Calculated properties

Calculations on 3R graphite (C) with DFT (LDA) yield a lowest optical phonon at the zone centre (negative if imaginary) of 880.1 cm⁻¹.
Calculations on Cd3Bi2S2Cl8 (C2/m, monoclinic) with PBE+D3 yield a mean electron mass of 0.81 electron masses.
With DFT (PBEsol), we obtain for HfO2 (P42/nmc, tetragonal) (under 5 GPa) a volume of 11 Å³ per atom. When HfO2 (P21/c) at ambient pressure is measured, the volume is 11.53 Å³/atom (diffraction).
With PET-MAD-S 1.6 (machine-learned potential), we obtain for AgLiCl2 (R-3m, rhombohedral) (remark: without LO-TO splitting) a top optical phonon of 276 cm⁻¹.
With SevenNet-l3i5 (machine-learned potential), we obtain for PdPtGeSi (P4mm, tetragonal) (remark: doubtful: it relaxed to a cell whose proportions differ from the given one's by over 8%) a bulk modulus of 145 GPa.
Calculations on WMo2N3 (P-3m1, trigonal) (+1% (0001) biaxial strain) with PET-OMAD-S (machine-learned potential) yield a volume of 10 Å³ per atom.
Calculations on NbCoCu (Imma, orthorhombic) (-1.6% (001) biaxial strain) with DFT (LDA) yield a net moment of 0.0 μB per atom.
With PET-OMAD-S (machine-learned potential), we obtain for Li2VBiO6 (R3) (-1% biaxial strain in the (0001) plane) an energy relative to the unstrained cell of 1.782 meV/atom and a mean in-plane stress, positive in tension of -2.590 GPa.
With DFT (PBEsol), we obtain for BaTi2SnO6 (Fm-3m, cubic) (in the PbTi2SnO6 lattice) a mean distance to the nearest neighbour of 2.118 Å and a mean distance from the Ba site to its 12 nearest neighbours of 2.766 Å.
With PBE+D3(BJ), we obtain for NaCl-type LuS a density of states within about 0.2 eV of the Fermi level of 0.401 states/eV per atom and a mean Fermi velocity of 9.709 10⁵ m/s.
With DFT (PBEsol), we obtain for Cd2Zn3O5 (R3m, rhombohedral) (in the Mg2Zn3O5 lattice) a mean distance to the nearest neighbour of 1.948 Å and a mean distance from the Cd site to its 4 nearest neighbours of 2.085 Å.
With DFT (r2SCAN), we obtain for BiPb2TaO6 (Pmm2, orthorhombic) an energy of formation of -1.9 eV per atom.